{"formula": "Ti2AuC (titanium gold carbide)", "sg": "R-3m, #166", "case": "197Au Mössbauer resonance", "xc": "DFT (r2SCAN)", "quadrupole splitting (Au) [mm/s]": -3.08, "field gradient Vzz (Au) [×10²¹ V/m²]": -29.0, "field gradient's asymmetry (Au)": 0.00}
{"formula": "intermetallic Y2AuZn2", "sg": "C2/m, #12", "case": "197Au Mössbauer resonance", "xc": "DFT (r2SCAN)", "quadrupole splitting (Au) [mm/s]": 2.82, "field gradient Vzz (Au) [×10²¹ V/m²]": 26.0, "field gradient's asymmetry (Au)": 0.36}
{"formula": "Mg2BiS (magnesium bismuth sulfide)", "sg": "R-3m, #166", "xc": "DFT (r2SCAN)", "daylight through a 10 nm film [%]": 43}
{"formula": "orthorhombic LaOS(201) on cubic PbSe(100)", "xc": "r2SCAN+rVV10 with HSE06 band edges", "remark": "this method missed its lab check", "conduction offset (film less substrate) [eV]": 1.82}
{"formula": "CsSm(CO3)2", "sg": "C2/c, #15", "case": "Tm(Sm) center, in the growth that favours it most", "xc": "r2SCAN with HSE06 band edges", "formation energy with Fermi level at valence band top (charge 0) [eV]": 0.18}
{"formula": "Bi4Cu4S9 (bismuth copper sulfide)", "sg": "Pnma, #62", "case": "Vac(S) center, site 4c at 0.19 0.25 0.25", "xc": "DD-RSH-CAM", "remark": "further charges may be stable", "transition level above valence band (0/-2) [eV]": 1.36, "transition level below conduction band (0/-2) [eV]": 0.38}
{"formula": "intermetallic NiPt2Au", "sg": "P4/mmm, #123", "xc": "DFT (r2SCAN)", "field gradient Vzz (Pt) [×10²¹ V/m²]": 2.39, "field gradient's asymmetry (Pt)": 0.00}
{"formula": "TiF2 (titanium fluoride)", "sg": "Pc, #7", "xc": "r2SCAN+U+rVV10", "mean Bader basin volume (Ti) [Å³]": 10.4, "mean Bader basin volume (F) [Å³]": 12.9}
{"formula": "intermetallic Ba2Pt4Zn3Ga", "sg": "P-4m2, #115", "xc": "DFT (r2SCAN)", "quadrupole coupling size (Ga) [MHz]": 0.168, "highest NQR line (Ga) [MHz]": 0.084}
{"formula": "RbAuI6", "sg": "P-1", "case": "197Au Mössbauer spectrum", "xc": "r2SCAN+rVV10", "quadrupole splitting (Au) [mm/s]": 1.46, "field gradient Vzz (Au) [×10²¹ V/m²]": 13.1, "field gradient's asymmetry (Au)": 0.56}
{"formula": "HoNiSb", "sg": "F-43m", "case": "on the r2SCAN structure", "xc": "G0W0@HSE06", "remark": "4f levels left out", "calculated band gap [eV]": 0.65, "experimental value": "band gap = 0.15 eV (thermal activation gap)"}
{"formula": "RbBaPO4", "sg": "Pnma, #62", "case": "at 300 K", "xc": "DFT (r2SCAN)", "frequency below which heat is carried (90%) [cm-1]": 181}
{"formula": "intermetallic La2Rh3Ir", "sg": "R-3m, #166", "xc": "DFT (r2SCAN)", "field gradient Vzz (Ir) [×10²¹ V/m²]": -24.5, "field gradient's asymmetry (Ir)": 0.00, "quadrupole coupling size (Ir) [MHz]": 484, "highest NQR line (Ir) [MHz]": 242}
{"formula": "YTiGe (yttrium titanium germanide)", "sg": "I4/mmm, #139", "xc": "DFT (PBEsol)", "plasma energy (carriers by spin, majority) [eV]": 2.4, "states at Fermi level (carriers by spin, majority) [per eV per atom]": 0.41, "electron phonon coupling lambda (carriers by spin, majority)": 0.49, "transport electron phonon coupling (carriers by spin, majority)": 0.51, "plasma energy (carriers by spin, minority) [eV]": 1.7, "states at Fermi level (carriers by spin, minority) [per eV per atom]": 0.65}
{"formula": "CsAuSnS3 (cesium gold tin sulfide)", "sg": "C2/m, #12", "case": "197Au Mössbauer resonance", "xc": "r2SCAN+rVV10", "quadrupole splitting (Au) [mm/s]": -6.21, "field gradient Vzz (Au) [×10²¹ V/m²]": -58.5, "field gradient's asymmetry (Au)": 0.07}
{"formula": "K4Ru2OCl10", "sg": "I4/mmm, #139", "case": "at 300 K", "xc": "r2SCAN+rVV10", "heat capacity weighted anharmonic linewidth percent of frequency": 5.7}
{"formula": "ZrTiNb", "sg": "I212121", "xc": "DFT (r2SCAN)", "mean Bader charge (Zr) [e]": 0.87, "mean Bader charge (Ti) [e]": 0.38, "mean Bader charge (Nb) [e]": -1.25}
{"formula": "amorphous In0.14Sb0.1Se0.76", "xc": "r2SCAN with HSE06's shift", "calculated Tauc gap [eV]": 1.484, "refractive index at 1550 nm": 2.822}
{"formula": "VIr2Zn2", "sg": "Cmmm", "case": "193Ir Mössbauer spectrum", "xc": "DFT (r2SCAN)", "quadrupole splitting (Ir) [mm/s]": 2.45, "field gradient Vzz (Ir) [×10²¹ V/m²]": 15.6, "field gradient's asymmetry (Ir)": 0.36}
{"formula": "TlCrRuO6 (thallium chromium ruthenium oxide)", "sg": "P312, #149", "xc": "r2SCAN+SOC", "orbital moments (spins along [0 −0.12 1], Cr) [μB]": -0.027, "orbital moments (spins along [0 −0.12 1], Ru) [μB]": -0.018, "orbital moments (spins along [0 −0.12 1], O) [μB]": 0.004, "orbital moments (spins along [0 1 0.14], Cr) [μB]": -0.019, "orbital moments (spins along [0 1 0.14], Ru) [μB]": -0.010, "orbital moments (spins along [0 1 0.14], O) [μB]": 0.004}
{"formula": "Sr6CaHf(BO3)6", "sg": "R-3, #148", "case": "Nb(Hf) center, in the growth that favours it most", "xc": "r2SCAN with HSE06 band edges", "remark": "further charges may be stable", "formation energy with Fermi level in mid gap [eV]": 0.05}
{"formula": "KScH2As2O8", "sg": "C2/c, #15", "case": "at 300 K", "xc": "DFT (r2SCAN)", "four phonon percent of heat carrying phonons scattering": 14, "tunnelling percent of conductivity": 38}
{"formula": "δ-GaSe", "sg": "P63mc, #186", "case": "negative charge carriers (e⁻)", "xc": "r2SCAN+SOC", "highest power factor over relaxation time (300 K) [×10¹⁰ W/(m K² s)]": 18, "highest power factor over relaxation time (600 K) [×10¹⁰ W/(m K² s)]": 53, "highest power factor over relaxation time (900 K) [×10¹⁰ W/(m K² s)]": 92}
{"formula": "spinel MnSc2Se4", "case": "neutral Vac(Sc) center, Sc-rich", "xc": "DFT (r2SCAN)", "remark": "ends as Mn on Sc's site, 4.6 Å from a vacancy of Mn", "defect formation energy [eV]": 6.33}
{"formula": "Sr8AgIn2", "sg": "C2/m", "xc": "DFT (r2SCAN)", "net moment [μB per atom]": 0.00}
{"formula": "AuTe2Cl", "sg": "Cmcm, #63", "xc": "HSE06+SOC", "undoped Seebeck coefficient (300 K) [μV/K]": 6}
{"formula": "FeNbN", "sg": "P4/nmm", "xc": "r2SCAN+SOC", "orbital moments (spins along c, Fe) [μB]": 0.047, "orbital moments (spins along a, Fe) [μB]": 0.049}
{"formula": "intermetallic Ba3Ni", "sg": "Cmcm, #63", "xc": "r2SCAN+rVV10", "resistivity times mean free path along worst axis [×10⁻¹⁶ Ω m²]": 79.7}
{"formula": "Cr2GeC", "sg": "R-3m, #166", "xc": "r2SCAN+SOC", "magnetic anisotropy constant [MJ/m³]": -0.25, "magnetic anisotropy energy [meV per magnetic atom]": -0.038}
{"formula": "Y6Pt2AsSe3", "sg": "C2/m, #12", "xc": "DFT (r2SCAN)", "net moment [μB per atom]": 0.00}
{"formula": "C24H24N6O8S2Zn", "sg": "P-1, #2", "xc": "r2SCAN+rVV10 shifted to the HSE06 gap", "Abbe number": 6.2}
{"formula": "In0.375Ga0.625P0.375Sb0.625–InPSb (6.25% Sb) heterointerface, coherently strained to (001)-oriented InP0.9375Sb0.0625", "xc": "HSE06+SOC", "electron barrier from the first layer into the second [eV]": -0.324, "calculated first layer's gap [eV]": 0.717}